r²SCAN+rVV10 run on Hf2Sb3Te (space group #8) finished: mean atomic volume = 25 Å³ per atom
r²SCAN run on zirconium zinc carbide Zr2ZnC (space group #63) finished: mean atomic volume = 16 Å³ per atom
vdW-DF-cx run on scandium indium sulfide ScInS3 (space group #160) finished: mean atomic volume = 23 Å³ per atom
r²SCAN+rVV10 run on Rh3In2S2 shandite finished: mean atomic volume = 18 Å³ per atom
optB88-vdW run on Sc-Ta-Co compound Sc2TaCo3 (space group #65) finished: mean atomic volume = 15 Å³ per atom
r²SCAN run on scandium gallium sulfide Sc4GaS3 (space group #139) finished: mean atomic volume = 19 Å³ per atom
r²SCAN run on Sr2RuN2 (space group I4/mmm) finished: mean atomic volume = 19 Å³ per atom
r²SCAN run on calcium zinc oxide Ca3ZnO4 (space group #186) finished: mean atomic volume = 15 Å³ per atom
r²SCAN+D3 run on Sb2TeSe2 (space group #166) finished: mean atomic volume = 29 Å³ per atom; vs lab value: Sb2TeSe2 (R3m): volume = 28.79 Å³/atom (diffraction)
r²SCAN run on calcium lead telluride CaPbTe2 (space group #166) finished: mean atomic volume = 34 Å³ per atom
r²SCAN+rVV10 run on Ti-Ni-Sn compound Ti2Ni2Sn (space group #136) finished: mean atomic volume = 15 Å³ per atom
LDA run on platinum digermanide (space group #58) finished: mean atomic volume = 17 Å³ per atom; vs lab value: volume = 17.39 Å³/atom (diffraction)